DFT-PBEsol gives Mo5Hf (space group P4/mmm, No. 123) a room-temperature resistivity of 6.1 μΩ-cm.
rVV10 predicts that SnGeS3 (space group R-3, No. 148) has a V/N of 23.8 Å^3/atom. Experimentally, SnGeS3 (P21/c) has a volume of 24.47 Å³/atom (diffraction).